Computed values

1. SeTaTe (space group P3m1, trigonal), ultrathin sheet, layer count 1: rev-vdW-DF2 (remark: doubtful: it includes the strain energy of another functional's geometry) energy of formation -0.43 eV per atom
2. F₄In₂Pb (space group I4/mmm, tetragonal): vdW-DF3-opt1 energy of formation -2.06 eV per atom
3. CdI₄Pb (space group C2/m, monoclinic): SCAN+rVV10 (remark: doubtful: it includes the strain energy of another functional's geometry) energy of formation -0.88 eV per atom
4. NiPS (space group Pca2₁, orthorhombic): MACE-MPA-0 (machine-learned potential) energy of formation -0.37 eV per atom
5. Pu2Zn3Pd (space group R-3m): DFT-r2SCAN (remark: not the ground state; doubtful: it includes the strain energy of another functional's geometry) energy of formation -0.42 eV per atom
6. Al₂Cu₅Ga (space group I4/mmm, tetragonal): PET-OMAD-S (machine-learned potential) energy of formation -0.16 eV per atom
7. PtSe (space group P42/m): DFT-r2SCAN energy of formation -0.38 eV per atom
8. AlCuMnPt (space group F4̄3m, cubic): DFT (LDA) (remark: doubtful: it includes the strain energy of another functional's geometry) energy of formation -0.33 eV per atom
9. half-Heusler BiNiZr: DFT-PBEsol energy of formation -0.37 eV per atom
10. Se₄V₃ (space group C2/m, monoclinic): RPA@PBEsol (remark: doubtful: it includes the strain energy of another functional's geometry) energy of formation -0.88 eV per atom
11. Ba₂Ga₂GeSb₆Sn (space group Pm, monoclinic): PET-OMat-S (machine-learned potential) energy of formation -0.29 eV per atom
12. MoNbSi (space group Pnma, orthorhombic): vdW-DF-cx (remark: doubtful: it includes the strain energy of another functional's geometry) energy of formation -0.50 eV per atom
13. AsBa₄Se₂ (space group Cmcm, orthorhombic): DFT-PBEsol energy of formation -1.52 eV per atom
14. AlInMg₆Sr (space group P4mm, tetragonal): DFT-HSE06 energy of formation -0.13 eV per atom
15. Ag₄PdZn₅ (space group P4/mmm, tetragonal): DFT-PBEsol energy of formation -0.16 eV per atom
16. Pb₂Pd₆Sc (space group P6̄2m, hexagonal): DFT-HSE06 energy of formation -0.64 eV per atom
17. CsSbSn (space group P6₃mc, hexagonal): WC (remark: doubtful: it includes the strain energy of another functional's geometry) energy of formation -0.45 eV per atom
18. O₈Sb₂SrZn₂ (space group P3̄, trigonal): MACE-MPA-0 (machine-learned potential) energy of formation -1.73 eV per atom
19. Li₂Se₂SiTe (space group Cmc2₁, orthorhombic): DFT-PBEsol energy of formation -0.74 eV per atom
20. yttrium niobate (space group P2/c, monoclinic): DFT-HSE06 energy of formation -3.31 eV per atom
21. As₄Fe₄P₃Sb (space group Cm, monoclinic): DFT-r2SCAN energy of formation -0.17 eV per atom
22. C₂CaMn₂ (space group Fddd, orthorhombic): DFT-r2SCAN (remark: doubtful: it includes the strain energy of another functional's geometry) energy of formation -0.12 eV per atom
23. BiInSn₃ (space group P2₁/m, monoclinic): PBEsol+D3(BJ) (remark: doubtful: it includes the strain energy of another functional's geometry) energy of formation -0.05 eV per atom
24. trigonal potassium hexafluorogermanate: WC (remark: doubtful: it includes the strain energy of another functional's geometry) energy of formation -2.74 eV per atom [observed: formation enthalpy = -2603 kJ/mol, or -2.998 eV per atom (at 298 K, by solution calorimetry)]